Compound  Space group  measured  Method  Calculated electronic band gap [eV]
NaGd₂F₇  C2/m, #12  -  DFT (PBE)  4.19
LaUO4  R-3m  -  DFT (PBE)  0.00
K₃NaCu₂As₂  Pmm2, #25  -  HSE06 hybrid DFT  1.19
CeSiO₄ (cerium(IV) orthosilicate)  I4₁/amd, #141  -  HSE06 hybrid DFT  3.33
CaAl₂S₄ (calcium thioaluminate)  I4̄, #82  CaAl2S4 (Fddd): band gap 4.63 eV (single crystal, 300 K, optical energy gap)  HSE06 hybrid DFT  5.11
Rb₂PbO₃  Cmc2₁, #36  -  HSE06 hybrid DFT  2.74
Pd₂SeSCl₂  Cm, #8  -  HSE06 hybrid DFT  1.57
BaPbF₆ (barium hexafluoroplumbate(IV))  R3̄m, #166  -  HSE06 hybrid DFT  5.52
Si16Sb8As30Te9  P-3  -  HSE06 hybrid DFT  0.59
TlAu₃S₂  P3̄m1, #164  -  HSE06 hybrid DFT  1.40
Cs₂MnAuF₈  C2/m, #12  -  r²SCAN+U+rVV10  2.37
Ni₅O₄(AsO₄)₂  C2/m, #12  -  r2SCAN meta-GGA  0.00